CO2 (P42/mnm), at 2 GPa
functional: r2SCAN+rVV10
calculated minimum direct band gap: 7.876 eV

CdTiO3 (Pmc21)
functional: DFT-LDA
volume per atom: 10.7 Å3/atom
measured: CdTiO3 (Pna21): volume = 11.03 Å³/atom (diffraction)

In2GeS (Cm)
functional: r²SCAN
volume per atom: 28.2 Å3/atom

barium zinc phosphide Ba2ZnP2 (Cmc2_1)
functional: GGA-PBEsol
ΔH_f: -0.91 eV atom⁻¹

tantalum niobium molybdenum carbide TaNb6MoC4 (P3m1)
functional: HSE
ΔH_f: -0.62 eV atom⁻¹

C4H5N3O5 (P-1), at a pressure of 2 GPa
functional: PET-OMat-S+D3(BJ) (machine-learned potential)
volume per atom: 8.6 Å3/atom
measured: C4H5N3O5 (P-1) at ambient pressure: volume = 9.84 Å³/atom (170 K, diffraction)

Ga2Al4N3As3 (Cm), +2% uniaxial strain along [010]
functional: r²SCAN
volume per atom: 16.1 Å3/atom

TaW3SSe7 (P3m1)
functional: vdW-DF-cx
N(E) within ~0.4 eV of E_F: 0.199 states/eV per atom